First-principles data

Crystal	Space group	Case	experimental value	Theory	Remark	net magnetic moment μ [Bohr magnetons per atom]
MnSe2	Pa-3	+1% biaxial strain in the (001) plane	MnSe2 (P-3m1): saturation moment per atom 1.3 μB (monolayer, film, approximate, MBE-grown on GaSe-seeded GaAs)	DFT-PBEsol	not the ground state	0.35
FeCoPdNi	Pmmm	-	FeCoPdNi (alloy, Fm-3m): saturation moment per atom 1.453 μB (50 K, isothermal magnetization)	PW91	-	1.41